Q: What does r2SCANh give for Sr2SiF8 in C2/m (uniaxially strained by +1% along [001])?
A: The cell volume per atom is 14 Å³ per atom.

Q: What does r²SCAN give for CaFeCoP2 in I-4m2 (remark: doubtful: it relaxed to a cell whose proportions differ from the given one's by over 8%)?
A: The cell volume per atom is 15 Å³ per atom.

Q: What does HSE give for Lu2B in Fm-3m?
A: The cell volume per atom is 20 Å³ per atom.

Q: What does rVV10 give for Hf3PtSe8 in P-3m1 (under biaxial strain of +1.6% in the (0001) plane)?
A: The cell volume per atom is 25 Å³ per atom.

Q: What does GGA-PBEsol give for Cs2Ni3Se4 in Fmmm?
A: The cell volume per atom is 26 Å³ per atom.

Task: estimate the GGA-PBEsol result for WCoPt in Imm2 (-1% uniaxial strain along [010]).
Answer: cell volume per atom 13 Å³ per atom

Task: estimate the r²SCAN result for Cs5RbAu2Br4 in C2.
Answer: cell volume per atom 48 Å³ per atom

Q: What does HISS give for LaCu2SnGe in I4mm?
A: The cell volume per atom is 20 Å³ per atom.

Q: What does PET-OMAD-S (machine-learned potential) give for BaSrAuBi in F-43m?
A: The cell volume per atom is 32 Å³ per atom.

Task: estimate the rev-vdW-DF2 result for Sb2Se2Te in R-3m (at 1.5 GPa).
Answer: cell volume per atom 28 Å³ per atom
In experiments on Sb2Se2Te (R3m) at ambient pressure, the volume is 28.79 Å³/atom (diffraction).

Task: estimate the Stillinger-Weber (force field) result for CdHg5S4Te2 in P3m1.
Answer: cell volume per atom 28 Å³ per atom

Task: estimate the r2SCAN+D3(BJ) result for elemental selenium (Se) in P42/mnm.
Answer: cell volume per atom 28 Å³ per atom
Measurements on Se (P21/c) find a volume of 29.81 Å³/atom (299 K, diffraction).

Q: What does r²SCAN give for EuAg3Ga in I4mm?
A: The cell volume per atom is 22 Å³ per atom.

Q: What does rVV10 give for MgCdSeS in Pmm2?
A: The cell volume per atom is 21 Å³ per atom.

Task: estimate the HSE12 result for PtPd2 in P-3m1.
Answer: cell volume per atom 15 Å³ per atom

Q: What does MACE-MPA-0 (machine-learned potential) give for Cd2Zn3S2Te3 in R3m?
A: The cell volume per atom is 29 Å³ per atom.

Task: estimate the PET-OMAD-S (machine-learned potential) result for Pb4S2SeTe in I-4m2.
Answer: cell volume per atom 29 Å³ per atom

Task: estimate the PET-OMAD-S (machine-learned potential) result for Sc2PBi in P63/mmc (+1% biaxial strain in the (11-20) plane).
Answer: cell volume per atom 22 Å³ per atom

Task: estimate the r²SCAN result for ScAu4 in I4/m (uniaxially strained by +1.6% along [110]).
Answer: cell volume per atom 18 Å³ per atom

Q: What does PBEsol+U give for Zn2ZrO4 in Imma?
A: The cell volume per atom is 12 Å³ per atom.

Q: What does DFT-LDA give for Al4Pb in I4/m?
A: The cell volume per atom is 20 Å³ per atom.

Q: What does HSE give for stannic sulfide (SnS2) in Pnnm?
A: The cell volume per atom is 27 Å³ per atom.

Q: What does optB88-vdW give for TaSi in Immm?
A: The cell volume per atom is 17 Å³ per atom.

Q: What does r²SCAN give for ordered Cd0.125Zn0.875S in P3m1?
A: The cell volume per atom is 20 Å³ per atom.